DFT results

Al2Ga2OsRu (P4/mmm) | DFT-r2SCAN | calculated energy gap: 0.00 eV
YBeSi2 (Cmcm) | r²SCAN+rVV10 | mass per unit volume: 3.93 g/cm³ | E_coh: 4.90 eV/atom | total DOS at the Fermi energy: 0.319 per eV per atom
B2N8Ti9 (R-3m) | r²SCAN, for the best-conducting or the mean polarisation (remark: above a zero of ε1 at 2.70 eV that is too damped to count) | lowest plasmon excitation energy (polarization-averaged or polarized along the best-conducting direction): 12.90 eV
AgAuBr2 (C2/m) | HSEsol | ε∞: 4.42 | min. optical phonon freq. (Γ point): 35 cm⁻¹ | maximum phonon frequency ω_max at Γ (with NAC): 248 cm⁻¹
Mg2Sr Laves phase | DFT-r2SCAN | TDDFT reflectance at 58.4 nm: 0.30 % | TDDFT reflectance at 30.4 nm: 0.15 % | 1/α at 58.4 nm (TDDFT): 42.5 nm | 1/α at 30.4 nm (TDDFT): 74.4 nm
Ba3CdO12Ti4(100) slab (Im-3m) | DFT-r2SCAN | γ_surf: 0.99 J/m²
Sb2Se6Zn3 (I-43m), temperature: 300 | DFT-r2SCAN | largest principal value of the r2SCAN BTE lattice thermal conductivity tensor at room temperature: 3.33 W m⁻¹ K⁻¹ | four-phonon (4ph) share of scattering among the phonons responsible for heat transport at room temperature from the Peierls–Boltzmann equation in r2SCAN: 9.0 % | phonon mean free path at which the normalized cumulative κL reaches 0.5 (BTE with r2SCAN, T = 300 K): 70.0 nm | phononic thermal conductivity κph parallel to the crystallographic a axis at room temperature from the BTE at the r2SCAN level: 3.33 W m⁻¹ K⁻¹ | lattice thermal cond. κ_latt ∥ b (T = 300 K, r2SCAN, Boltzmann eq.): 3.33 W m⁻¹ K⁻¹ | lattice thermal conductivity along the c axis at room temperature (BTE, r2SCAN): 3.33 W m⁻¹ K⁻¹
CuAu-ordered GaAs0.5P0.5 | DFT-HSE06 | average volume per atom: 21.6 Å³ per atom
1T'''-molybdenum disulphide | HSE06, on the structure from r²SCAN+rVV10, of the electrons alone, at long wavelengths | optical birefringence from the HSE06 hybrid functional: 1.995 | n (HSE06): 4.021 [experimental value: MoS2 (hexagonal, P63/mmc): refractive index 4.7 (at 589 nm, single value for anisotropic crystal); MoS2 (layered, uniaxial, P63/mmc): size of the birefringence 1.34 (at 1550 nm, optically negative, spectroscopic ellipsometry)]
calcium bismuth tantalate(11-1) slab (C2/m) | r²SCAN+rVV10 | γ_surf: 1.21 J/m²
Y4BS3 (I4/mmm) | DFT-PBEsol | average volume per atom: 20.0 Å³ per atom
Ra3PbO (R-3), (01-12) surface | DFT-r2SCAN | E_vac − EF: 2.27 eV
half-Heusler LiMgSb (F-43m) | r²SCAN+rVV10 | K0: 41 GPa
O13Sc2Ti5 (P-1) | Meep, on r²SCAN with the gap of HSE06 | efficiency η of a metalens zone (λ = 365 nm): 86 %
strontium scandate (Cmcm) | DFT-r2SCAN | formation energy: -3.62 eV/atom
AuIn6Sr (P4/mmm) | the Boltzmann equation for a metal (on r²SCAN's electron-phonon coupling, with PBEsol's spin-orbit correction) | r2SCAN electron mean free path at room temperature, including any spin-orbit correction: 8.9 nm | phonon contribution to the electrical resistivity at room temperature at the r2SCAN level, with any spin-orbit coupling (SOC) correction included: 23.63 μΩ·cm | line resistivity at 8 nm linewidth and 300 K (square cross-section, r2SCAN with any spin-orbit coupling correction): 39.2 μΩ·cm | electron Drude lifetime τD at room temperature from r2SCAN, with spin–orbit correction if any: 8.9 fs | ρ_max/ρ_min over crystal directions: 2.52 | electron-phonon resistivity at room temperature along the direction of highest conductivity: 18.88 μΩ·cm